First-principles data

crystal  space group  case  measured  theory  remark  result
Li2MgMn3O8  R-3m, No. 166  -2.4% strain applied along the [0001] axis  -  PET-OMat-S (machine-learned potential)  -  volume per atom 10 Å³ per atom
barium monogermanide (BaGe)  Cmcm, No. 63  constrained to the BaPb lattice  -  DFT-PBEsol  -  N(E) within ~0.2 eV of EF 0.344 states/eV per atom; mean Fermi speed 4.282 10⁵ m/s
CaPbTi2O6  P4mm, No. 99  -  -  DFT-r2SCAN  doubtful: it includes the strain energy of another functional's geometry  formation enthalpy -2.9 eV/atom
Ni4SiGe3  Pm, No. 6  (001) biaxial strain, ε = -2%  -  DFT-r2SCAN  -  lattice parameter along the a axis 5.178 Å; length of lattice vector b 3.332 Å; c-axis lattice parameter 5.891 Å; calculated density 7.856 g cm⁻³; mean nearest-neighbor separation 2.300 Å; shortest Ni–neighbor distance in the first coordination shell 2.250 Å
zinc-blende ZnS  F-43m, No. 216  (111) biaxial strain, ε = +2%  unstrained ZnS (F-43m): volume = 19.84 Å³/atom (diffraction)  DFT-PBE  -  volume per atom 21 Å³ per atom
AlGaO3  R32, No. 155  -  -  DFT (LDA)  -  formation enthalpy -2.9 eV/atom
beta-silicon nitride  P63/m, No. 176  (0001) biaxial strain, ε = +1%  -  DFT-PBE  -  εzz (z normal to the (0001) plane) -0.376 %
MnP-type nickel monosilicide  Pnma, No. 62  at p = 6 GPa  -  MS2  -  N(E) within ~0.2 eV of EF 0.251 states/eV per atom
MnFeSb  P-62m, No. 189  -  -  AM05  -  N(E) within ~0.2 eV of EF 0.661 states/eV per atom; spin polarization near the Fermi level 2.22 %; highest spin moment of any atom 3.237 μB
platinum diselenide (PtSe2)  -  freestanding sheet, in-plane εxx = εyy = +1.5%  -  DFT-r2SCAN  -  VBM depth below vacuum 6.0 eV
MoSeTe  P3m1, No. 156  -  -  MACE-MPA-0 (machine-learned potential)  doubtful: it includes the strain energy of another functional's geometry  energy per atom referenced to the P-6m2-ordered phase with 0% unlike pairs -1.210 meV atom⁻¹
TiSnS4  Imma  +1% uniaxial strain along [010], other dimensions held  -  DFT (LDA)  -  calculated Eg 0.0 eV
AuCu3Sn4  C2/m, No. 12  (001) biaxial strain, ε = -2.25%  -  DFT-PBEsol  -  N(E) within ~0.2 eV of EF 0.310 states/eV per atom; strain-induced change in total energy 10.55 meV atom⁻¹
Cd3ZnSe4  P3m1  +4.5% shear strain between [11-20] and [1-100]  -  WC  -  electron band mass 0.07 m₀
cubic niobium nitride  -  -  C44 = 117 GPa (295 K, neutron scattering), Poisson's ratio = 0.26 (sound velocity), Debye temperature = 363 K (calorimetric, heat capacity); NbN (hexagonal epsilon-NbN, P63/mmc): longitudinal speed of sound = 8.77 km/s (ceramic, 300 K, ultrasonic interferometry), transverse speed of sound = 4.91 km/s (ceramic, 300 K, ultrasonic interferometry)  DFT-r2SCAN  -  C44 83.73 GPa; Poisson's ratio (Hill) 0.314; polycrystalline longitudinal sound velocity 7.837 km/s; polycrystalline shear wave velocity 4.079 km/s; Debye temperature ΘD from the average sound velocity 616.1 K
mercuric sulfate (HgSO4)  F-43m, No. 216  -  -  DFT (LDA)  without LO-TO splitting  maximum zone-center phonon frequency (no LO-TO splitting) 1147 cm^-1
GeSi2O6  C222, No. 21  at p = 12 GPa  -  DFT-PBEsol  -  lattice parameter along the a axis 5.005 Å; length of lattice vector b 8.342 Å; c-axis lattice parameter 5.687 Å; calculated density 3.144 g cm⁻³; mean nearest-neighbor separation 1.602 Å; shortest Ge–neighbor distance in the first coordination shell 1.710 Å
SnGe4Te5  Cm, No. 8  -  -  DFT-r2SCAN  -  hole effective mass mh* harmonically averaged over directions 0.166 m₀
Hf3Sn3N8  R-3m, No. 166  constrained to the Hf3Ge3N8 lattice  -  DFT-PBEsol  -  electron band mass 0.22 m₀
monoclinic indium monoselenide  C2/m, No. 12  -  -  optB88-vdW  -  volume per atom 28 Å³ per atom
YTaP2Cl2  P-6m2, No. 187  constrained to the ScTaP2Cl2 lattice  -  SCAN  -  calculated Eg 0.0 eV
SnPb3Se3Te  Pm, No. 6  -  -  PET-OMAD-S (machine-learned potential)  doubtful: it includes the strain energy of another functional's geometry  formation enthalpy -0.4 eV/atom
KO3Cl phase II  -  -  -  DFT-PBEsol  -  C33 13.66 GPa; C44 12.08 GPa; Poisson's ratio (Hill) 0.234; polycrystalline longitudinal sound velocity 3.426 km/s; polycrystalline shear wave velocity 2.020 km/s; Debye temperature ΘD from the average sound velocity 261.7 K
GeSiO4  Cmmm  at 6 GPa  -  rigid-ion Morse (force field)  -  volume per atom 9 Å³ per atom